We ran PBE on hcp rhenium (space group P6_3/mmc) (remark: without LO-TO splitting) and found that its maximum zone-center phonon frequency (no LO-TO splitting) is 112 cm^-1.

Experiment gives KH (Fm-3m) a volume of 23.15 Å³/atom (diffraction). When NaCl-type potassium hydride is calculated with PBE, the average volume per atom is 23.1 Å3/atom.